Task: estimate the r2SCAN result for CaVO₃F (P4/nmm).
Answer: theoretical Eg 0.00 eV

Task: estimate the r2SCAN+rVV10 result for AuSiNS (I4/mmm).
Answer: theoretical Eg 0.00 eV

Q: What does r2SCAN give for the tungsten molybdenum rhenium carbide WMo₆Re₂C₉ (P-62m)?
A: The theoretical Eg is 0.00 eV.

Q: What does r2SCAN give for the zirconium oxide Zr₃O₂ (Imm2)?
A: The theoretical Eg is 0.00 eV.

Q: What does r2SCAN give for Ca₂PdGa₇ intermetallic (P-4m2)?
A: The theoretical Eg is 0.00 eV.

Q: What does r2SCAN+U give for the chromium vanadium oxide Cr₂VO₅ (Cc)?
A: The theoretical Eg is 0.74 eV.

Task: estimate the r2SCAN+rVV10 result for the chromium hafnium oxide CrHfO₅ (C2).
Answer: theoretical Eg 2.63 eV

Q: What does r2SCANh give for GaTi₄SbO₁₂ (P2₁2₁2)?
A: The theoretical Eg is 3.82 eV.

Task: estimate the r2SCAN result for the lithium aluminum tungsten nitride LiAlW₂N₄ (P-3m1).
Answer: theoretical Eg 0.45 eV

Q: What does r2SCAN give for the yttrium thorium cadmium arsenide YTh₄CdAs₄ (I4/m)?
A: The theoretical Eg is 0.00 eV.

Task: estimate the HSE06 result for SrCuO2 (Cmcm).
Answer: theoretical Eg 3.31 eV
In experiments on it, the optical gap is 1.42 eV (roughly, for light polarised along the Cu–O chains, at 300 K, by optical absorption and photoreflectance, on a single crystal).

Task: estimate the HSE06 result for the zinc gallium nitride Zn₃GaN₃ (P2/m).
Answer: theoretical Eg 1.19 eV

Task: estimate the r2SCAN+rVV10 result for Bi₇CoO₆(BO₃)₄ (P1).
Answer: theoretical Eg 1.10 eV

Q: What does r2SCAN give for the tantalum molybdenum nitride Ta₂MoN₅ (Immm)?
A: The theoretical Eg is 0.00 eV.

Task: estimate the HSE06 result for α-SrCr₂O₄.
Answer: theoretical Eg 4.57 eV

Q: What does r2SCAN give for Zn2Ga2O5 (C2221)?
A: The theoretical Eg is 1.23 eV.

Task: estimate the HSE06 result for Na2CoAlO4 (Pc).
Answer: theoretical Eg 3.37 eV

Q: What does HSEsol give for MnAs₂O₄ (P4₂/mbc)?
A: The theoretical Eg is 3.21 eV.

Task: estimate the HSE06 result for Ca2Os2O7 (P3121).
Answer: theoretical Eg 0.72 eV
In the lab, Ca2Os2O7 (weberite, orthorhombic, Imma) shows a band gap of 0.24 eV (20 K, optical reflectance).

Task: estimate the r2SCAN+rVV10 result for Li7Ag3Ga2Sn4 (P-43m).
Answer: theoretical Eg 0.00 eV

Task: estimate the HSE06 result for Cs4HgCdAsP (R3m).
Answer: theoretical Eg 1.66 eV

Task: estimate the r2SCAN+rVV10 result for LaSbTe₃ (P2/m).
Answer: theoretical Eg 0.00 eV

Task: estimate the r2SCAN+U result for BiMn2O6 (P-31m).
Answer: theoretical Eg 0.46 eV

Q: What does r2SCAN give for Zr3FeB4 (Pmmm)?
A: The theoretical Eg is 0.00 eV.

Task: estimate the HSE06 result for the magnesium osmium oxide Mg₂Os₂O₇ (I4₁22).
Answer: theoretical Eg 1.80 eV

Q: What does r2SCAN give for Ca5Pd3Te2 (Cmcm)?
A: The theoretical Eg is 0.00 eV.

Task: estimate the r2SCAN+rVV10 result for SiAs₂S₅ (C2).
Answer: theoretical Eg 2.44 eV

Q: What does HSE06 give for tetragonal CsN3 (I4/mcm)?
A: The theoretical Eg is 5.49 eV.

Task: estimate the HSE06 result for the rubidium platinum chromium telluride Rb₂PtCr₂Te₄ (Fmmm).
Answer: theoretical Eg 1.55 eV

Task: estimate the HSE06 result for NH₄CrCl₃ (P2₁/c).
Answer: theoretical Eg 3.71 eV

Task: estimate the r2SCAN+U+rVV10 result for the cobalt tin fluoride Co₂SnF₆ (C2/c).
Answer: theoretical Eg 3.63 eV

Task: estimate the HSE06 result for CsCe(BO₃)(CO₃) (Cc).
Answer: theoretical Eg 3.06 eV